First-principles data

| Formula | Space group | Case | lab value | Method | Remark | Result |
|---|---|---|---|---|---|---|
| B7NSb6 | R3, No. 146 | - | - | DFT-PBEsol | - | lowest optical phonon frequency at Γ (imaginary shown as negative) 123.8 cm⁻¹; mean clamped-ion dielectric constant 12.77; isotropically averaged refractive index n(λ → ∞) 3.573 |
| Ba3Sr3As2PBr3 | Cm, No. 8 | biaxial ε_∥ = +2.4%, (010) plane | - | DFT-PBEsol | doubtful | ε(0) 15.3 |
| TiCrRu5Ir | Amm2, No. 38 | under an applied pressure of 12 GPa | - | DFT-r2SCAN | - | maximum first-shell Cr–neighbour separation r_max 2.716 Å; change in cell volume -3.718 % |
| Y2AsTe | R-3m, No. 166 | constrained to the Y2PTe lattice | - | DFT-PBEsol | - | electron-phonon resistivity at 300 K 19.2 uOhm cm |
| Au2GeSTe2 | P3m1, No. 156 | - | - | M06-SX | - | theoretical energy gap 0.00 eV |
| tin carbide (SnC) | Imm2, No. 44 | constrained to the GeC lattice | - | DFT-r2SCAN | - | mean density of states in a window of roughly ±0.2 eV centred on E_F 0.120 states/eV per atom |
| Ga5Al3N6As2 | P3m1, No. 156 | - | - | DFT-HSE06 | - | mean density of states in a window of roughly ±0.4 eV centred on E_F 0.074 states/eV per atom |
| A15 Zr3Sn | - | - | - | DFT-PBEsol | - | mean density of states in a window of roughly ±0.4 eV centred on E_F 1.264 states/eV per atom; highest zone-center phonon frequency of the computed cell 232.0 cm⁻¹ |
| CaAu4Sb | F-43m, No. 216 | - | - | DFT-HSE06 | - | cell volume per atom 21.0 Å3/atom |
| SrNbNO2 | P4mm, No. 99 | [100]–[001] shear strain: +4.5% | unstrained SrNbNO2 (alloy, I4/mcm): band gap = 1.9 eV (optical absorption edge) | GW (G0W0 from PBE) | - | theoretical energy gap 2.94 eV |
| LaAuZnAs2 | P3m1, No. 156 | - | - | r²SCAN+D3(BJ)-ATM | - | cell volume per atom 22.5 Å3/atom |
| CsAgPo | P4/nmm, No. 129 | - | - | DFT (LDA) | without LO-TO splitting | highest phonon wavenumber at q = 0 (without LO–TO splitting) 101 cm⁻¹ |